{"formula": "B33 ZrNi", "sg": "Cmcm", "xc": "LDA", "longitudinal wave velocity v_l [km s⁻¹]": 5.20, "transverse speed of sound [km s⁻¹]": 2.21, "θ_Debye [K]": 291, "observed": "Debye temperature = 270 K (CrB type)"}
{"formula": "corundum-type Ti2O3", "xc": "vdW-DF2", "longitudinal wave velocity v_l [km s⁻¹]": 8.44, "transverse speed of sound [km s⁻¹]": 4.39, "θ_Debye [K]": 657, "observed": "longitudinal speed of sound = 8.523 km/s (α-Al2O3 type, 300 K, Hill average of single-crystal constants, ultrasonic pulse), transverse speed of sound = 4.543 km/s (α-Al2O3 type, 296 K, Hill average of single-crystal constants, ultrasonic pulse), Debye temperature = 674 K (corundum, calorimetric)"}
{"formula": "hcp Zn", "xc": "MS2", "longitudinal wave velocity v_l [km s⁻¹]": 4.40, "transverse speed of sound [km s⁻¹]": 2.47, "θ_Debye [K]": 327, "observed": "longitudinal speed of sound = 4.21 km/s (298 K), transverse speed of sound = 2421 m/s (293 K), Debye temperature = 327 K (compiled low-temperature limit)"}
{"formula": "NbFeSb", "sg": "F-43m", "xc": "r2SCAN", "longitudinal wave velocity v_l [km s⁻¹]": 5.87, "transverse speed of sound [km s⁻¹]": 3.21, "θ_Debye [K]": 409, "observed": "Debye temperature = 375 K (polycrystal, calorimetric, C/T vs T² fit below 11 K)"}
{"formula": "CaMn2O4 marokite", "xc": "BLYP", "longitudinal wave velocity v_l [km s⁻¹]": 5.02, "transverse speed of sound [km s⁻¹]": 3.25, "θ_Debye [K]": 438}
{"formula": "Mn5Si3-type Zr5Si3", "sg": "P63/mcm", "xc": "revPBE+D3", "longitudinal wave velocity v_l [km s⁻¹]": 6.62, "transverse speed of sound [km s⁻¹]": 3.94, "θ_Debye [K]": 492, "observed": "Debye temperature = 434 K (calorimetric, low-temperature specific heat)"}
{"formula": "C40 VSi2", "sg": "P6422", "xc": "r2SCAN", "longitudinal wave velocity v_l [km s⁻¹]": 9.21, "transverse speed of sound [km s⁻¹]": 5.84, "θ_Debye [K]": 824, "observed": "longitudinal speed of sound = 8.76 km/s (by ultrasonic measurement), transverse speed of sound = 5.54 km/s (by ultrasonic measurement), Debye temperature = 660 K (calorimetric, low-temperature specific heat)"}
{"formula": "cubic Mg2Si", "xc": "LDA", "longitudinal wave velocity v_l [km s⁻¹]": 7.74, "transverse speed of sound [km s⁻¹]": 4.86, "θ_Debye [K]": 583, "observed": "Debye temperature = 450 K"}
{"formula": "EuIr2Si2", "sg": "I4/mmm", "xc": "optB86b-vdW", "longitudinal wave velocity v_l [km s⁻¹]": 4.94, "transverse speed of sound [km s⁻¹]": 2.94, "θ_Debye [K]": 375, "observed": "Debye temperature = 270 K (single crystal, calorimetric, low-temperature specific heat)"}
{"formula": "LuNi2B2C", "sg": "I4/mmm", "xc": "r2SCAN", "longitudinal wave velocity v_l [km s⁻¹]": 6.03, "transverse speed of sound [km s⁻¹]": 3.11, "θ_Debye [K]": 468, "observed": "Debye temperature = 360 K (calorimetric, specific heat)"}
{"formula": "joegoldsteinite (MnCr2S4)", "xc": "rVV10", "longitudinal wave velocity v_l [km s⁻¹]": 5.87, "transverse speed of sound [km s⁻¹]": 3.07, "θ_Debye [K]": 387}
{"formula": "BaIrO3", "sg": "Pm-3m", "xc": "LAK", "longitudinal wave velocity v_l [km s⁻¹]": 5.27, "transverse speed of sound [km s⁻¹]": 2.70, "θ_Debye [K]": 376, "observed": "BaIrO3 (3C): Debye temperature = 335 K (calorimetric, low-temperature specific heat)"}